DFT results

r2SCAN+rVV10 run on cadmium thiogallate (CdGa₂S₄) finished: formation energy = -0.84 eV per atom
DD-r2SCANH with r2SCAN's spin-orbit coupling run on K₃CdB₅O₁₀ (P2₁/c), r2SCAN-optimized structure finished: calculated band gap = 8.15 eV
HSEsol run on zinc-blende BP (F-43m) (remark: without LO-TO splitting) finished: highest zone-center phonon frequency = 850 cm⁻¹ [observed: highest zone-centre phonon 794 cm⁻¹ (zinc blende, 300 K, Raman scattering)]
G₀W₀@r2SCAN run on PbCl2-type BaBr₂, at the r2SCAN+rVV10 geometry finished: calculated band gap = 6.77 eV
HSE06+D3 run on rock-salt NbC (remark: the same as its TO mode, since it is a metal in this method) finished: LO phonon at Γ = 580 cm⁻¹
r2SCAN-L run on Cs₂Hg₆S₇ (P4₂nm) finished: formation energy = -0.49 eV per atom
r2SCAN with independent particles and G0W0's gap run on chalcopyrite ZnSnP2 (I-42d), on the r2SCAN structure finished: electronic permittivity = 9.91 [observed: electronic permittivity 8.08 (chalcopyrite, 300 K)]
LDA run on NaMgF3 (Pnma) finished: formation energy = -3.46 eV per atom [observed: formation enthalpy -1716 kJ/mol (298 K)]
LDA run on CaTi2O4-type MgCr₂O₄ finished: bulk modulus = 220 GPa [observed: bulk modulus 185.4 GPa (with its pressure derivative fixed at 4, by x-ray diffraction under pressure)]
LAK run on rock-salt SrSe, at the r2SCAN+rVV10 geometry finished: calculated band gap = 2.81 eV [observed: optical gap 3.73 eV (NaCl type, 300 K, absorption edge)]
revTPSS run on C15 YIr2 (Fd-3m) finished: volume = 17.6 Å³ per atom [observed: volume 17.75 Å³/atom (diffraction)]
B3LYP run on Ba2InSbSe5 (Cmc21) finished: calculated least direct gap = 2.28 eV
PBE+D3 run on ErPdBi (F-43m) finished: elastic constant C33 = 142 GPa, elastic constant C44 = 43.9 GPa, elastic constant C66 = 43.9 GPa
optB86b-vdW run on D03 Fe3Ga (Fm-3m) finished: volume = 11.6 Å³ per atom [observed: Fe3Ga (Pm-3m): volume 12.67 Å³/atom (diffraction)]
vdW-DF2 run on EuB6 (Pm-3m) finished: isotropic shear modulus = 107 GPa, isotropic Young's modulus = 259 GPa, isotropic Poisson's ratio = 0.207, elastic constant C11 = 410 GPa, elastic constant C12 = 15.6 GPa, elastic constant C13 = 15.6 GPa [observed: C11 415 GPa (single crystal, 200 K, ultrasonic), C12 42 GPa (single crystal, 200 K, ultrasonic)]
HSE06+D3 run on filled skutterudite PrRu₄P₁₂ finished: bulk modulus = 202 GPa [observed: bulk modulus 207 GPa (give or take 12, at room temperature, by x-ray diffraction under pressure, on a powder)]
rev-vdW-DF2 run on type-a KCuF₃ finished: formation energy = -2.21 eV per atom
RPBE run on KTP-type RbTiO(AsO₄) finished: electronic permittivity = 3.66
PBE+D3 run on K₂Mn(SO₄)₂·2H₂O (P-1) (remark: D3 may have made this false) finished: lattice constant a = 6.550 Å, lattice constant b = 7.356 Å, lattice constant c = 10.719 Å, cell angle α = 72.66 degrees, cell angle β = 74.25 degrees, cell angle γ = 69.63 degrees
HSE06 run on double perovskite Ba2MgWO6 (Fm-3m) finished: formation energy = -2.79 eV per atom
PBE run on MnPd (Pm-3m) finished: spin moment of Mn = 3.78 μB [observed: MnPd (P4/mmm): ordered moment 4.4 μB (for Mn, neutron diffraction)]
B3LYP run on rutile-type CrO₂ finished: calculated band gap = 0.00 eV
r2SCANh run on Ba5Nb4O15 (P-3m1), on the r2SCAN structure finished: calculated band gap = 3.99 eV [observed: band gap 3.59 eV (powder, UV-vis diffuse reflectance)]
revPBE run on Dy-211 (BaDy₂CuO₅) (remark: 4f moments left out) finished: spin moment of Cu = 0.54 μB
PBE0 run on HgIn₂Te₄ (I-42m) finished: bulk modulus = 26 GPa [observed: bulk modulus 29.9 GPa (defect stannite, single crystal, 77 K, ultrasonic)]
LDA run on Ta₄AlC₃ MAX phase finished: isotropic shear modulus = 165 GPa, isotropic Young's modulus = 409 GPa, isotropic Poisson's ratio = 0.237, elastic constant C11 = 483 GPa, elastic constant C12 = 165 GPa, elastic constant C13 = 161 GPa [observed: shear modulus 132 GPa (β, 413 MAX phase), Young's modulus 324 GPa, Poisson's ratio 0.23 (β)]
LAK run on o-TbMnO₃ finished: formation energy = -3.05 eV per atom
vdW-DF-cx run on rock-salt LaN (Fm-3m) finished: longitudinal speed of sound = 5.66 km/s, transverse speed of sound = 3.18 km/s, Debye temperature = 400 K [observed: Debye temperature 300 K (B1, calorimetric, computed per mole of metal atoms only, low-temperature specific heat)]
LDA run on KInS₂ (C2/c) finished: lattice constant a = 10.815 Å, lattice constant b = 10.813 Å, lattice constant c = 14.733 Å, cell angle β = 102.60 degrees
HSEsol run on Mg7Si4O14(OH)2 (C2) finished: volume = 9.1 Å³ per atom [observed: Mg7Si4O14(OH)2 (Pmma): volume 9.28 Å³/atom (diffraction)]
PBE+U run on LiYbW2O8 (P2/c) finished: formation energy = -2.52 eV per atom
MS2 run on CoP (Pnma) finished: formation energy = -0.45 eV per atom [observed: formation enthalpy -146 kJ/mol (298 K)]